DFT results

TaPt (Pmma)
functional: BEEF-vdW
volume: 16.6 Å³/atom

PtTe (P6_3/mmc)
functional: r²SCAN
volume: 21.9 Å³/atom
experiment: volume 19.93 Å³/atom (diffraction)

Mo2W5 (R-3m)
functional: r²SCAN
volume: 15.8 Å³/atom

Y2CoNi4Si3 (P-4m2), +2% uniaxial strain along [100]
functional: GGA-PBEsol
volume: 14.5 Å³/atom

Ag2SnCl6 (R-3), -1% biaxial strain in the (0001) plane
functional: r²SCAN+D3(BJ)
volume: 23.7 Å³/atom

K4NiO4 (C2/m), spins alternating (010) planes
functional: r²SCAN
volume: 17.5 Å³/atom

Nb2Pb (I4/mmm)
functional: r²SCAN
volume: 19.9 Å³/atom

AgBiTe2 (silver bismuth ditelluride) (P4/mmm)
functional: vdW-DF-cx
volume: 29.2 Å³/atom
experiment: AgBiTe2 (P-3m1): volume 29.89 Å³/atom (diffraction)